First-principles data

PBEsol+SOC run on cubic O2Zr (Fm-3m, #225) finished: computed VBM–CBM gap = 3.3 eV; vs measured: band gap = 5.8 eV (cubic fluorite, indirect)
GGA-PBEsol run on Au3Cu3Sn2 (P-6m2, #187) finished: ΔH_f = 0.0 eV per atom
GGA-PBE run on La2PtO4 (I4/mmm), at 2 GPa (remark: doubtful) finished: density of states N(E) averaged over approximately E_F ± 0.2 eV = 0.278 states/eV per atom
PW91 run on layered α-AlLiO2 finished: directional harmonic mean hole mass ⟨1/m_h*⟩⁻¹ = 1.658 m_e
GFN1-xTB (tight binding) run on rock-salt NV (Fm-3m, #225) finished: average volume per atom = 8 Å^3/atom; vs measured: volume = 8.79 Å³/atom (diffraction)
GGA-PBE run on antiperovskite Sc3InC (Pm-3m) finished: average volume per atom = 19 Å^3/atom
r²SCAN run on AsOSbZn (P4/nmm, #129) finished: a-axis length = 3.895 Å, lattice parameter c = 8.982 Å, ρ_calc = 6.778 g/cm3, mean distance to the closest neighbouring atom = 2.403 Å, minimum distance from O to its nearest neighbors = 2.274 Å, largest O–ligand distance in the first coordination shell = 2.274 Å
HSE run on Ba2O6TiZr (P4/mmm, #123) finished: computed minimum direct energy gap = 3.458 eV